DFT results

Q: What does r²SCAN give for the (10-10) surface of rhombohedral CaPd2NiGa4 in R-3m (d_slab = 6.0 Å)?
A: The surface energy σ is 1.23 J/m².

Q: What does HSE give for orthorhombic Cs2PdH2 in Pnnm?
A: The ΔHf is -0.34 eV per atom.

Task: estimate the GGA-PBEsol result for the point defect Pb(Cu) in tetragonal Ag3CuCl4 in I-42m (sublattice concentration 1/4).
Answer: cell length a 5.432 angstrom, cell length c 12.69 angstrom and mean dopant–neighbour distance over the 4 closest atoms 2.849 angstrom

Q: What does PET-OMat-S (machine-learned potential) give for tetragonal MnRh5In4 in P4/mmm?
A: The cell volume per atom is 16.4 Å³/atom.

Q: What does rMS-RPBEl give for orthorhombic YAlC in Cmcm (remark: doubtful: it includes the strain energy of another functional's geometry)?
A: The ΔHf is -0.48 eV per atom.

Q: What does r²SCAN give for hexagonal Mn6BGe2 in P-62m?
A: The cell length a is 6.471 angstrom, the cell length c is 3.177 angstrom, the crystal density is 7.001 g/cc, the mean nearest-neighbour (NN) spacing is 2.380 angstrom and the average bond length from Ge to its 9 closest atoms is 2.549 angstrom.

Task: estimate the r²SCAN+SOC result for the (10-10) surface of hexagonal TaAu5 in P-62m (d_slab = 17.1 Å).
Answer: N(E) within ~0.2 eV of EF 0.490 states/eV per atom

Task: estimate the MACE-MPA-0 (machine-learned potential) result for orthorhombic Ca2Ni in Pnma.
Answer: ΔHf -0.14 eV per atom

Q: What does MACE-MPA-0 (machine-learned potential) give for the (101) surface of tetragonal CeCuOTe in P4/nmm (d_slab = 11.1 Å)?
A: The surface energy σ is 0.50 J/m².

Task: estimate the r²SCAN+rVV10+SOC result for the (10-11) surface of CaSnO3 in R-3 (18.2 Å film).
Answer: E_vac − E_VBM 5.24 eV
Experiment gives CaSnO3 (Pnma) an ionisation energy of 8.305 eV (film, 12 nm, in situ UPS).

Task: estimate the GGA-PBEsol result for the (110) surface of rock-salt tin arsenide in Fm-3m (d_slab = 12.1 Å).
Answer: WF 4.53 eV

Q: What does TASK give for orthorhombic Ti2VSi3 in Amm2?
A: The N(E) within ~0.2 eV of EF is 0.495 states/eV per atom.

Task: estimate the GGA-PBEsol result for the neutral point defect In(Rh) in hexagonal Rh6In3B2Sn2 in P-62m (26-atom host supercell).
Answer: N(E) within ~0.4 eV of EF 0.299 states/eV per atom

Task: estimate the r²SCAN result for the (100) surface of tetragonal BaPd2Au4 in I4/mmm (d_slab = 10.5 Å).
Answer: mean nearest-neighbour (NN) spacing 2.803 angstrom, distance between the top and bottom atomic planes of the slab 9.708 angstrom and shortest interatomic distance 2.702 angstrom

Task: estimate the HISS result for the (110) surface of tetragonal Ti2NiAu in P4mm (d_slab = 8.9 Å).
Answer: N(E) within ~0.2 eV of EF 0.498 states/eV per atom

Q: What does GGA-PBEsol give for a thin film exposing the (100) face of CaNiCN (roughly 9 angstroms thick, using the ordered phase's crystallographic axes, outermost calcium atoms replaced by strontium)?
A: The WF is 2.63 eV.